Calculated properties

1. Cd10SSeTe8 [C2/m]: r²SCAN average DOS within approximately ±0.4 eV of the Fermi level 0.296 states/eV per atom
2. Y8Te3 [R-3m], at 8 GPa: LDA (VWN) average DOS within approximately ±0.4 eV of the Fermi level 1.039 states/eV per atom
3. LiZrPdGa [P-43m], on the lattice of LiZrPdAl: AM05 average DOS within approximately ±0.4 eV of the Fermi level 0.292 states/eV per atom
4. Y5Ge3 [P6_3/mcm]: LAK average DOS within approximately ±0.4 eV of the Fermi level 0.495 states/eV per atom
5. AuHg5 [P2_1/m]: r²SCAN average DOS within approximately ±0.4 eV of the Fermi level 0.293 states/eV per atom
6. Co6NiTa2V2 [P3m1], -4.5% biaxial strain in the (0001) plane: GGA-PBEsol average DOS within approximately ±0.4 eV of the Fermi level 0.809 states/eV per atom, E(ε) − E(0) 78.17 meV atom⁻¹, mean in-plane normal stress in the tension-positive convention -23.82 GPa
7. KBaMo6Se6 [P-6]: GGA-PBEsol average DOS within approximately ±0.4 eV of the Fermi level 0.340 states/eV per atom
8. In6N2P3Sb [Pm]: GGA-PBEsol average DOS within approximately ±0.4 eV of the Fermi level 0.113 states/eV per atom
9. CO2 [Fm-3m]: MVS average DOS within approximately ±0.4 eV of the Fermi level 0.632 states/eV per atom
10. SrPtAl2 [P21/m], on the lattice of SrFeAl2: GGA-PBEsol average DOS within approximately ±0.4 eV of the Fermi level 0.476 states/eV per atom, G_VRH 38.69 GPa, Young's modulus (Voigt–Reuss–Hill average) 99.34 GPa, Poisson's ratio (Voigt–Reuss–Hill average) 0.284, polycrystalline longitudinal sound velocity 4.349 km/s, transverse acoustic velocity vT in polycrystalline form 2.390 km/s
11. V6CrOsRu4 [Immm]: HSE average DOS within approximately ±0.4 eV of the Fermi level 0.808 states/eV per atom
12. MgYPd4SnPb [C2/m], at 20 GPa: r²SCAN average DOS within approximately ±0.4 eV of the Fermi level 0.374 states/eV per atom
13. MgFeCl6 [R-3], spins alternating (10-11) planes: GGA-PBEsol average DOS within approximately ±0.4 eV of the Fermi level 0.500 states/eV per atom, highest spin magnetic moment among all atomic sites 1.644 μ_B, relative energy vs. the run started from ferromagnetic order 15.50 meV per Fe atom
14. sigma-Ta2Al [P42/mnm], +1.2% biaxial strain in the (110) plane: GGA-PBEsol average DOS within approximately ±0.4 eV of the Fermi level 0.637 states/eV per atom, E(ε) − E(0) 5.133 meV atom⁻¹, mean in-plane normal stress in the tension-positive convention 4.083 GPa
15. CuRh5Al9 [R3], at 9 GPa: mTASK average DOS within approximately ±0.4 eV of the Fermi level 0.359 states/eV per atom
16. PtCo2Ni2Si10 [R3m], at 3 GPa: r2SCAN+rVV10 average DOS within approximately ±0.4 eV of the Fermi level 0.195 states/eV per atom
17. NbW3S3Se5 [P3m1]: GFN1-xTB (tight binding) (remark: doubtful: it relaxed to a cell whose proportions differ from the given one's by over 8%) average DOS within approximately ±0.4 eV of the Fermi level 0.381 states/eV per atom
18. Fe2NiB [I-4], +4.5% uniaxial strain along [100]: r²SCAN (remark: doubtful: the cells may differ in a second way, such as a distortion that only some of them made, so their differences needn't come from the stated change) average DOS within approximately ±0.4 eV of the Fermi level 0.666 states/eV per atom, spin polarization near the Fermi level -49.45 %, highest spin magnetic moment among all atomic sites 2.799 μ_B, E(ε) − E(0) 11.22 meV atom⁻¹, axial stress under uniaxial loading (tensile positive) 1.666 GPa
19. Y2Fe17 [R-3m]: HSE average DOS within approximately ±0.4 eV of the Fermi level 0.341 states/eV per atom, spin polarization near the Fermi level -39.12 %, highest spin magnetic moment among all atomic sites 3.004 μ_B; vs measured: ordered moment 2.23 μB (for Fe, 10 K, neutron powder diffraction)
20. SnSi6C3Ge4 [Cm], +1.5% uniaxial strain along [100], other dimensions held: GGA-PBEsol average DOS within approximately ±0.4 eV of the Fermi level 0.189 states/eV per atom
21. SrPdFeAs2 [F222]: GGA-PBEsol average DOS within approximately ±0.4 eV of the Fermi level 0.579 states/eV per atom, highest spin magnetic moment among all atomic sites 2.264 μ_B
22. MoC [P63/mmc]: BEEF-vdW average DOS within approximately ±0.4 eV of the Fermi level 0.382 states/eV per atom
23. NiCo5Ge3 [P63/mcm], at 2 GPa: LDA average DOS within approximately ±0.4 eV of the Fermi level 1.064 states/eV per atom, spin polarization near the Fermi level -8.81 %, highest spin magnetic moment among all atomic sites 0.239 μ_B
24. La2NiSb [Pnma], -1% uniaxial strain along [001]: HSE average DOS within approximately ±0.4 eV of the Fermi level 0.604 states/eV per atom, E(ε) − E(0) 0.405 meV atom⁻¹, axial stress under uniaxial loading (tensile positive) -0.494 GPa